Simulation summary

## cubic TaHfK2O6 (Fm-3m, no. 225), yttrium incorporated on the potassium sublattice, 1 in 8
DFT-r2SCAN results
density of electronic states g(E) within roughly 0.4 eV on either side of the Fermi level: 0.361 states/eV per atom

## tetragonal Ga2Pt2Ba (I4/mmm, no. 139), neutral barium interstitial, 25-atom cell
DFT-HSE06 results
density of electronic states g(E) within roughly 0.4 eV on either side of the Fermi level: 0.361 states/eV per atom

## monoclinic Pt2KCsO4 (Pm, no. 6), strontium incorporated on the cesium sublattice, 1 in 4
BEEF-vdW results
density of electronic states g(E) within roughly 0.4 eV on either side of the Fermi level: 0.533 states/eV per atom

## WPt6Ni (P4/mmm)
r²SCAN+rVV10 results
density of electronic states g(E) within roughly 0.4 eV on either side of the Fermi level: 0.774 states/eV per atom
spin polarization near EF: -27.45 %
highest spin magnetic moment among all atomic sites: 1.000 μ_B

## Mg7Ga4 (P-6m2)
DFT-HSE06 results
density of electronic states g(E) within roughly 0.4 eV on either side of the Fermi level: 0.258 states/eV per atom

## trigonal Ga2Rh3Mn (P-3m1, no. 164)
optB88-vdW results
density of electronic states g(E) within roughly 0.4 eV on either side of the Fermi level: 0.387 states/eV per atom
spin polarization near EF: 36.42 %
highest spin magnetic moment among all atomic sites: 3.548 μ_B

## Hf2ZrNbS8 (P3m1)
rVV10 results
density of electronic states g(E) within roughly 0.4 eV on either side of the Fermi level: 0.239 states/eV per atom

## monoclinic GaLa4Sb (C2/c, no. 15), neutral gallium vacancy defect, 24-atom cell
DFT-PBEsol results
density of electronic states g(E) within roughly 0.4 eV on either side of the Fermi level: 1.175 states/eV per atom

## monoclinic Pd7Co (C2/m, no. 12), ruthenium incorporated on the cobalt sublattice, 1 in 4
DFT-PBEsol results
density of electronic states g(E) within roughly 0.4 eV on either side of the Fermi level: 1.453 states/eV per atom
spin polarization near EF: -23.92 %
net spin magnetic moment per cell: 14.61 μ_B
highest spin magnetic moment among all atomic sites: 2.196 μ_B

## tetragonal Au4Ni3 (I4/mmm, no. 139)
DFT-r2SCAN results
density of electronic states g(E) within roughly 0.4 eV on either side of the Fermi level: 0.861 states/eV per atom
spin polarization near EF: -3.66 %
highest spin magnetic moment among all atomic sites: 0.745 μ_B

## Sr6AgCu (P-31c), Pd substituting for Ag, 1 in 4
DFT-r2SCAN results
density of electronic states g(E) within roughly 0.4 eV on either side of the Fermi level: 0.861 states/eV per atom

## RhZn2Ga (P4/mmm), neutral Ga vacancy, 32-atom cell
DFT-PBEsol results
density of electronic states g(E) within roughly 0.4 eV on either side of the Fermi level: 0.427 states/eV per atom

## tetragonal Ga2PAs (P4/mmm, no. 123)
WC results
density of electronic states g(E) within roughly 0.4 eV on either side of the Fermi level: 0.484 states/eV per atom

## hexagonal Co12Zr2P7 (P-6, no. 174)
r²SCAN+rVV10 results
density of electronic states g(E) within roughly 0.4 eV on either side of the Fermi level: 0.417 states/eV per atom
spin polarization near EF: 15.58 %
highest spin magnetic moment among all atomic sites: 1.275 μ_B

## MgY2Cu2 (P4/mbm)
DFT (LDA) results
density of electronic states g(E) within roughly 0.4 eV on either side of the Fermi level: 0.838 states/eV per atom

## tetragonal Y4SiAs2Se (I-4m2, no. 119), antimony incorporated on the selenium sublattice, 1 in 8
DFT-r2SCAN results
density of electronic states g(E) within roughly 0.4 eV on either side of the Fermi level: 0.212 states/eV per atom

## tetragonal GaIrZr4 (I422, no. 97)
DFT-HSE06 results
density of electronic states g(E) within roughly 0.4 eV on either side of the Fermi level: 0.758 states/eV per atom

## monoclinic SnHgCu2Se2Te2 (C2, no. 5), indium incorporated on the tin sublattice, 25% In
DFT-PBEsol results
density of electronic states g(E) within roughly 0.4 eV on either side of the Fermi level: 0.274 states/eV per atom

## tetragonal NiRu2Y3 (P4/mmm, no. 123), neutral ruthenium antisite on the yttrium site (8-fold site), 24-atom cell
DFT-PBEsol results
density of electronic states g(E) within roughly 0.4 eV on either side of the Fermi level: 0.710 states/eV per atom
spin polarization near EF: -2.09 %
net spin magnetic moment per cell: 2.066 μ_B
highest spin magnetic moment among all atomic sites: 0.817 μ_B

## rhombohedral Zr2Al4C5 (R-3m, no. 166), nitrogen incorporated on the carbon sublattice (next to 5 Al), 1 in 15
DFT-PBEsol results
density of electronic states g(E) within roughly 0.4 eV on either side of the Fermi level: 0.115 states/eV per atom

## Zr2TiSi2 (P4/mbm), Sc substituting for Ti, 1 in 6
r²SCAN+SOC results
density of electronic states g(E) within roughly 0.4 eV on either side of the Fermi level: 0.802 states/eV per atom

## L10 PtCo (P4/mmm, no. 123)
optB88-vdW results
density of electronic states g(E) within roughly 0.4 eV on either side of the Fermi level: 1.242 states/eV per atom
spin polarization near EF: -56.71 %
highest spin magnetic moment among all atomic sites: 1.839 μ_B
observed: ordered moment 1.7 μB (for Co, on a powder)

## monoclinic Al4Ga2N5As (Cm, no. 8), sulfur incorporated on the nitrogen sublattice (site 2 of 5), 1 in 10
r²SCAN+D3(BJ) results
density of electronic states g(E) within roughly 0.4 eV on either side of the Fermi level: 0.117 states/eV per atom

## rhombohedral InAgSe2 (R-3m, no. 166)
DFT (LDA) results
density of electronic states g(E) within roughly 0.4 eV on either side of the Fermi level: 0.373 states/eV per atom